Q: What does PET-MAD-S 1.6+D3(BJ) (machine-learned potential) give for Ga3PAs2 (space group P3m1) (on the lattice of In3PAs2)?
A: The polycrystalline shear modulus in the Voigt-Reuss-Hill approximation is 32.97 GPa, the Young's modulus (Voigt–Reuss–Hill average) is 68.72 GPa, the elastic tensor component C$_{11}$ is 70.86 GPa, the elastic tensor component C$_{12}$ is 3.67 GPa, the elastic tensor component C$_{13}$ is 0.52 GPa and the elastic tensor component C$_{33}$ is 74.09 GPa.

Task: estimate the rSCAN result for tantalum platinum sulfide (TaPtS$_4$) (space group No. 10).
Answer: near-Fermi-level density of states (DOS, window half-width ≈ 0.2 eV) 0.549 states/eV per atom

Q: What does WC give for CuAl2-type iron distannide (ferromagnetic (100) planes stacked antiferromagnetically)?
A: The near-Fermi-level density of states (DOS, window half-width ≈ 0.4 eV) is 0.485 states/eV per atom and the largest on-site spin moment is 1.661 μB.
In the lab, FeSn2 (tetragonal, I4/mcm) shows an ordered moment of 1.6 μB (for Fe, neutron diffraction).

Q: What does r2SCAN+D3(BJ) give for gallium aluminum selenide (Ga$_5$Al$_3$Se$_8$) (space group No. 156) (-2% (0001) biaxial strain)?
A: The calculated direct gap E$_g$,dir is 2.339 eV.

Task: estimate the RPBE result for zinc-blende indium(III) antimonide (remark: without LO-TO splitting).
Answer: highest-frequency Γ mode without LO–TO splitting 158 1/cm
In the lab, it shows a highest zone-centre phonon of 179.6 cm⁻¹ (zincblende, 300 K, polarized micro-Raman).

Q: What does RPBE give for cadmium zinc telluride (Cd$_2$ZnTe$_3$) (space group No. 8) (-0.5% uniaxial deformation along [001])?
A: The calculated E$_g$ is 0.8 eV.

Q: What does DFT-HSE06 give for cadmium zinc sulfide (CdZnS$_2$) (space group No. 156) (+2.4% (0001) biaxial strain)?
A: The calculated direct gap E$_g$,dir is 2.431 eV.

Q: What does DFT-r2SCAN give for FeCoPt intermetallic (space group No. 156)?
A: The near-Fermi-level density of states (DOS, window half-width ≈ 0.2 eV) is 0.903 states/eV per atom, the mean magnitude of the group velocity on the Fermi surface is 3.322 10⁵ m/s, the spin polarization ratio near the Fermi energy is -64.65 % and the largest on-site spin moment is 3.035 μB.